Simulation summary

GeMg2O6Zr (space group Pmm2) by MACE-MPA-0+D3(BJ) (machine-learned potential) => formation enthalpy -2.51 eV/atom
CuInO8W2 (space group P2) by PBEsol => calculated energy gap 0.64 eV
CGeMoSn (space group R3m) by LDA => DOS near EF (about ±0.2 eV) 0.819 states/eV per atom, average vF 4.074 10⁵ m/s
CoPdRuSi6 (space group P3m1) by PET-OMat-S (machine-learned potential) => bulk modulus B 147 GPa
F4FeSn (space group Cmmm) by PBE => formation enthalpy -2.03 eV/atom
Ge3Ni6Si3Zr (space group P-6m2) by PET-OMat-S (machine-learned potential) => shear modulus (VRH average) 69.00 GPa, Hill Young's modulus EH 180.4 GPa, elastic stiffness c11 223.2 GPa, elastic stiffness c12 112.5 GPa, elastic stiffness c13 99.01 GPa, elastic stiffness c33 359.1 GPa
Y2Al5N7 (space group R-3m) by LDA => harmonic average of the effective mass of holes over crystal directions 0.444 m₀
O3-NaCoO2 (space group R-3m), +3% uniaxial strain along [1-100] by PBEsol (remark: doubtful) => harmonic average of the effective mass of holes over crystal directions 4.934 m₀
MoS2Se2W (space group Cm), -0.8% axial strain in the [010] direction by HSE06@PBE => calculated lowest direct band-gap energy E_dir 1.792 eV; vs measured: MoS2Se2W (alloy, P63/mmc): optical gap 1.74 eV (nanostructure, UV-Vis absorbance)
rhombohedral elemental antimony (space group R-3m), at 0.5 gigapascals by SevenNet-l3i5 (machine-learned potential) (remark: without LO-TO splitting) => highest phonon wavenumber at q = 0 (without LO–TO splitting) 148 cm^-1; vs measured: Sb (A7 (Sb-I), R-3m) at ambient pressure: highest zone-centre phonon 149.8 cm⁻¹ (300 K, Raman spectroscopy)
NbO6Pb2Sc (space group Amm2) by LAK => average electron effective mass 1.12 m₀
BiSbTe3, free-standing 2D crystal by PBEsol => valence band maximum below the vacuum level 5.11 eV